At the PBE level, wurtzite indium arsenide (#186) shows an atomic volume of 29.5 Å^3/atom. In experiments on InAs (F-43m), the volume is 27.79 Å³/atom (diffraction). According to PET-OMat-S (machine-learned potential), SnGeHf2O8 (Cmm2) (at 2 GPa) has an atomic volume of 11.8 Å^3/atom. At the PET-MAD-S 1.6 (machine-learned potential) level, HgTe (F-43m) shows an atomic volume of 35.6 Å^3/atom. Experimentally, it has a volume of 34.01 Å³/atom (diffraction). According to PBE, ZrMoCr4 (P-3m1) has an atomic volume of 14.1 Å^3/atom. According to CHGNet 0.3.0 (machine-learned potential), gallium (#64) (remark: doubtful: it relaxed to a cell whose proportions differ from the given one's by over 8%) has an atomic volume of 20.6 Å^3/atom. Experiment gives Ga (Cmce) a volume of 19.47 Å³/atom (diffraction). According to SevenNet-l3i5 (machine-learned potential), ordered Ge0.5Si0.5O2 (#5) (+1.2% uniaxial strain along [100]) has an atomic volume of 16.5 Å^3/atom. At the r2SCAN level, ordered Ge0.375Si0.625 (#156) shows an atomic volume of 21.0 Å^3/atom. According to PET-OMat-S (machine-learned potential), CoNi3Si8 (R-3m) has an atomic volume of 13.1 Å^3/atom. According to PET-OMat-S+D3(BJ) (machine-learned potential), ordered Sc0.8In0.2N (#139) (+1% uniaxial strain along [110]) has an atomic volume of 11.6 Å^3/atom. According to MACE-MPA-0 (machine-learned potential), vanadium dioxide (#26) (remark: not the ground state) has an atomic volume of 11.4 Å^3/atom. As measured, VO2 (P21/c) has a volume of 9.84 Å³/atom (diffraction). According to PET-OMAD-S (machine-learned potential), NiPdSi2 (#4) (-1% biaxial strain in the (010) plane) has an atomic volume of 12.6 Å^3/atom. At the RPBE level, zinc-blende GaBi (F-43m) shows an atomic volume of 35.5 Å^3/atom. According to PBE, B4CrFeTm2 (#59) has an atomic volume of 12.6 Å^3/atom. At the LDA level, AlB2N2P (P-6m2) (at 3 GPa) shows an atomic volume of 11.7 Å^3/atom. At the optB88-vdW level, ordered Sc0.5Al0.5N (#156) shows an atomic volume of 12.6 Å^3/atom. According to SevenNet-0 (machine-learned potential), N2TaZr (#187) has an atomic volume of 13.5 Å^3/atom. According to GFN1-xTB (tight binding), SnSi4 (R-3m) (-1.2% biaxial strain in the (10-10) plane) has an atomic volume of 23.3 Å^3/atom. At the PBE level, BiClCuSb (#160) (at 1 GPa) shows an atomic volume of 30.4 Å^3/atom. At the PBE level, Nb2W5 (#12) (-1.5% biaxial strain in the (010) plane) shows an atomic volume of 16.4 Å^3/atom. According to PBE, AlIn2P3 (#119) has an atomic volume of 24.4 Å^3/atom. At the GFN1-xTB (tight binding) level, wurtzite beryllium telluride (#186) shows an atomic volume of 21.4 Å^3/atom. At the PBE level, ordered CdSe0.5Te0.5 (#156) (+1.6% biaxial strain in the (0001) plane) shows an atomic volume of 33.6 Å^3/atom. At the revPBE level, GaO3Sc (#155) shows an atomic volume of 11.3 Å^3/atom. At the rev-vdW-DF2 level, α-tin monoxide (#129) (-1.5% biaxial strain in the (001) plane) shows an atomic volume of 17.6 Å^3/atom. In experiments on unstrained SnO (P4/nmm), the volume is 17.46 Å³/atom (diffraction). According to PBEsol, ordered Si1.5Ge1.5N4 (#146) has an atomic volume of 10.4 Å^3/atom. At the PET-OMat-S (machine-learned potential) level, CrN3NbZr (#107) (-0.5% biaxial strain in the (001) plane) shows an atomic volume of 10.8 Å^3/atom. According to PET-MAD-S 1.6 (machine-learned potential), ordered Ga0.375Al0.625N (#156) (P3m1 order with 25% unlike pairs) has an atomic volume of 10.8 Å^3/atom. At the PBE level, ordered Mn3Al0.5In0.5 (#200) shows an atomic volume of 12.5 Å^3/atom. At the r2SCAN level, ordered ZnSn0.5Si0.5O3 (#146) (-2.4% biaxial strain in the (0001) plane) shows an atomic volume of 9.8 Å^3/atom. According to EAM (force field), Fe2Ni3Pt3 (#65) (-1.5% uniaxial strain along [010]) has an atomic volume of 12.1 Å^3/atom. According to PBE, Co3NiSi8 (#221) (at 4 GPa) has an atomic volume of 12.6 Å^3/atom. According to MS2, Sn2Si3Ge5 (I-4m2) (-2.4% uniaxial strain along [110]) has an atomic volume of 23.8 Å^3/atom.